thoreaulite (Ta2SnO6) (+1% uniaxial strain along [010]) was studied in PBEsol, where its energy difference ΔE with respect to the unstrained lattice equals 0.563 meV per atom and its uniaxial stress (tension positive) equals 1.415 GPa. LaAgSeTe (R-3m) was studied in GAM (remark: doubtful: it includes the strain energy of another functional's geometry), where its formation energy from the elements equals -0.88 eV atom⁻¹. FeNi3 (I4/mmm) was studied in SevenNet-l3i5 (machine-learned potential), where its mean atomic volume equals 11.0 A^3/atom. Experiment gives FeNi3 (Pm-3m) a volume of 11.14 Å³/atom (diffraction). Within r²SCAN, Zn7CuO8 (P4/mmm) (-2% biaxial strain in the (110) plane) is found to have an average DOS within approximately ±0.4 eV of the Fermi level of 0.064 states/eV per atom, a spin polarization around the Fermi energy of -80.98 %, a maximum site-projected spin moment of 0.649 Bohr magnetons, an energy difference ΔE with respect to the unstrained lattice of 7.522 meV per atom and an avg. in-plane stress (+ = tension) of -6.328 GPa.